Simulation summary

## trigonal Al3NPAs(11-20) surface (space group No. 156), 5.5 Å thick film
PBE results
electron affinity χ: 4.64 eV

## wurtzite ZnTe(10-10) surface (space group No. 186), 11.3 Å thick film
WC results
calculated lowest direct band-gap energy E_dir: 1.559 eV
lab value: ZnTe (P63mc): band gap = 2.3 eV (nanostructure, micro-photoluminescence of single nanowires at room temperature)

## Au2In3Sb (space group R3m), neutral Au vacancy (next to 7 In and 1 Sb), under +2% of biaxial strain in the (0001) plane (on the ordered crystal's own axes), 24-atom cell
PBEsol results
average outward displacement of the defect's nearest neighbors: -0.153 angstrom
maximum host-atom displacement: 0.266 angstrom

## tetragonal WGe2(100) surface (space group No. 139), 14.9 Å thick film
PBEsol results
WF: 4.83 eV

## wurtzite AlAs (space group P63mc), (10-10) surface, 6.9 Å film
RPBE results
ionisation energy: 5.29 eV
lab value: AlAs (F-43m): ionisation energy = 6 eV

## rock-salt TaC (space group Fm-3m), neutral C interstitial, 32-atom cell, Ta-rich
r²SCAN results
formation energy: 7.18 eV

## Cs3CoF6 (space group Fm-3m)
PBE results
remark: not the ground state
largest atomic spin magnetic moment: 3.003 μ_B

## Ga5P2As3 (space group Cm), neutral As-on-P antisite, 30-atom cell
LDA results
calculated E_LUMO − E_HOMO: 0.757 eV

## orthorhombic SiO2(110) surface (space group No. 20), 12.9 Å thick film
LDA results
calculated band gap: 2.17 eV
lab value: bulk SiO2 (amorphous, fused silica): band gap = 8.9 eV

## MoSSe, ultrathin sheet
PBEsol results
electron affinity χ: 3.99 eV

## rhombohedral NbTa3Li2Na2O12 (space group No. 146)
MACE-MPA-0 (machine-learned potential) results
formation enthalpy: -2.77 eV per atom

## SrF2, (110) film, about 8 Å thick, with Ba for the outermost Sr
PBEsol results
remark: doubtful
electron affinity χ: 0.70 eV

## wurtzite AlN (space group P63mc), In substituting for Al, 1 in 24
PBE results
a: 3.146 angstrom
length of lattice vector c: 5.052 angstrom
average bond length at the dopant site (4 nearest neighbors): 2.121 angstrom
relative change in volume per atom: 1.819 %

## monoclinic Zn3Cd2S3Se2 (space group No. 8), As_{S} (next to 4 Zn), sublattice concentration 1/9
HSE06 results
calculated maximum bandgap in the neighbourhood of the Fermi energy: 1.715 eV
calculated E_LUMO − E_HOMO: 0.000 eV

## PbSO3, ultrathin sheet
r²SCAN results
ionisation energy: 5.89 eV

## CrB-type YbSi(001) surface, 15.3 Å thick film
PBEsol results
remark: 4f levels left out
calculated band gap: 0.00 eV

## cubic antiperovskite Ba3NBi
PBEsol results
formation enthalpy: -0.79 eV per atom

## tetragonal Cu3Pt2Co3 (space group No. 115)
optB88-vdW results
DOS within ~0.4 eV of E_F: 1.018 states/eV per atom
near-E_F spin polarization: -60.40 %
largest atomic spin magnetic moment: 1.697 μ_B

## NiO8ICl (space group R3), sheet, 2 layers
rVV10 results
cleavage energy E_cl: 0.26 J/m²

## orthorhombic Si3CGe2 (space group No. 44)
r²SCAN results
calculated band gap: 0.00 eV

## rhombohedral Ga2PAs (space group No. 160)
HSE06+D3(BJ)-ATM results
calculated band gap: 1.96 eV
lab value: GaP0.5As0.5 (alloy, F-43m): band gap = 2.05 eV

## hexagonal Zr3O (space group No. 182)
r²SCAN results
average volume per atom: 18.0 Å^3/atom
lab value: Zr3O (R-3c): volume = 17.83 Å³/atom (diffraction)

## B27-TiB(001) surface, 11.3 Å thick film
PBEsol results
WF: 3.77 eV

## frohbergite (FeTe2), (001) surface, 5.8 Å thick film
PBE results
remark: doubtful
mean distance to the closest neighbouring atom: 2.404 angstrom
slab thickness between the outermost nuclei: 3.867 angstrom
minimum nearest-neighbour distance: 2.356 angstrom